Calculated properties

Task: estimate the BEEF-vdW result for ZrMnGe [I4/mmm] (remark: doubtful: it includes the strain energy of another functional's geometry).
Answer: formation energy per atom -0.5 eV per atom

Task: estimate the evGW0@PBEsol result for tetragonal CO2 [No. 136] (under 4 GPa).
Answer: calculated Eg^dir 11.47 eV

Task: estimate the OFR2 result for Zr4Rh4SbAs3 [P-43m] (-2.25% uniaxial strain along [001], other dimensions held) (remark: doubtful).
Answer: CBM effective mass 0.36 m_e

Task: estimate the rVV10 result for CH3F [P21/c] (at 2 GPa) (remark: doubtful: the cells may differ in a second way, such as a distortion that only some of them made, so their differences needn't come from the stated change).
Answer: CBM effective mass 1.04 m_e

Experimentally, unstrained Ti2N (P42/mnm) has a volume of 12.37 Å³/atom (diffraction).
Q: What does GFN1-xTB (tight binding) give for anti-rutile Ti2N ((110) in-plane biaxial strain of +1.2%)?
A: The volume per atom is 12 Å3/atom.

Q: What does PBEsol0 give for In2GaBN4 [I-42m]?
A: The calculated Eg^dir is 2.458 eV.

Task: estimate the HSE06 hybrid DFT result for monoclinic Mg2ScCrO6 (magnesium scandium chromium oxide) [No. 12] (using the Mg2ScMoO6 cell parameters).
Answer: magnetic moment 0.1 μB per atom

Task: estimate the r2SCAN meta-GGA result for triclinic Ba2SrCaSe3S [No. 1].
Answer: CBM effective mass 0.42 m_e

Task: estimate the BEEF-vdW result for monoclinic FrAgCu2S2 (francium silver copper sulfide) [No. 12].
Answer: formation energy per atom -0.6 eV per atom

Task: estimate the HSE06 hybrid DFT result for tetragonal Fe2InSi (iron indium silicide) [No. 123] (remark: doubtful: the cell isn't fully relaxed).
Answer: calculated energy gap 0.0 eV

Q: What does PBEsol+D3 give for rhombohedral RbLaSe2 (rubidium lanthanum selenide) [No. 166]?
A: The Debye temperature (elastic) is 215.3 K.

Q: What does rev-vdW-DF2 give for rhombohedral WS2?
A: The CBM effective mass is 0.56 m_e.